Calculated properties

compound & space group & observed & functional & atomic volume [A^3/atom] \\
\hline
LaIn(PO$_{4}$)$_{2}$ & P$\bar{3}$ & - & DFT (r2SCAN) & 13 \\
Chevrel-phase PrMo$_{6}$Se$_{8}$ & - & - & DFT (r2SCAN) & 21 \\
Fr$_{2}$CaAt$_{4}$ & I4/mmm & - & r2SCAN+rVV10 & 55 \\
ordered SrRhGe$_{0.5}$Si$_{0.5}$ & P4mm & - & r2SCAN+rVV10 & 24 \\
CeTiGe & I4/mmm & - & DFT (r2SCAN) & 23 \\
C8H8O3 & Cc & volume 9.93 Å³/atom (298 K, diffraction) & r2SCAN+rVV10 & 9 \\
Tl$_{2}$AgMnCl$_{5}$ & Cmc2$_{1}$ & - & r2SCAN+U+rVV10 & 25 \\
ZnGa$_{3}$ & Cmmm & - & DFT (r2SCAN) & 17 \\
CsBi & P2$_{1}$/c & - & r2SCAN+rVV10 & 48 \\
CsBe2NpCl8 & R-3 & - & r2SCAN+rVV10 & 26 \\
HfZrSnC & P63mc & - & DFT (r2SCAN) & 18 \\
C$_{10}$H$_{12}$O$_{3}$ & P$\bar{1}$ & - & r2SCAN+rVV10 & 9 \\
ordered NiGe$_{0.5}$Si$_{0.5}$ & Pmc2$_{1}$ & - & DFT (r2SCAN) & 13 \\
C2H12ClNNa2O8P2 & P21/m & volume 10.29 Å³/atom (298 K, diffraction) & r2SCAN+rVV10 & 10 \\
Ca$_{2}$BiH & P4/nmm & - & DFT (r2SCAN) & 24 \\
YPd$_{6}$Zn$_{5}$ & Cmmm & - & DFT (r2SCAN) & 15 \\
Ca$_{4}$Zn$_{3}$Ge & R$\bar{3}$m & - & DFT (r2SCAN) & 24 \\
K$_{3}$InV$_{2}$Cl$_{9}$ & P$\bar{3}$m1 & - & r2SCAN+U+rVV10 & 28 \\
TlBiMnF6 & P-31c & - & r2SCAN+U & 19 \\
LiBi$_{2}$Cl$_{7}$ & P$\bar{1}$ & - & r2SCAN+rVV10 & 28 \\
KNa$_{2}$CrBr$_{6}$ & R3 & - & r2SCAN+U+rVV10 & 29 \\
KBaOsO$_{4}$ & I4mm & - & DFT (r2SCAN) & 15 \\
CsBaTaSe$_{4}$ & P2$_{1}$/m & - & r2SCAN+rVV10 & 35 \\
Pd2PtGe & Fmmm & - & DFT (r2SCAN) & 15 \\
Sc$_{4}$RuPd$_{3}$ & P4/mmm & - & DFT (r2SCAN) & 17 \\
BaSr$_{2}$F$_{7}$ & C2/m & - & DFT (r2SCAN) & 18 \\
Ba$_{2}$AmOsO$_{6}$ & Fm$\bar{3}$m & - & DFT (r2SCAN) & 15 \\
In$_{4}$Bi & Cmce & - & r2SCAN+rVV10 & 29 \\
Nb$_{2}$CoRh$_{5}$ & Amm2 & - & DFT (r2SCAN) & 14 \\
Cs3Li2F6 & I4/mmm & - & DFT (r2SCAN) & 19 \\
Nb$_{6}$O & C2/m & - & DFT (r2SCAN) & 16 \\
Y3Ag4Al4 & Immm & - & DFT (r2SCAN) & 21 \\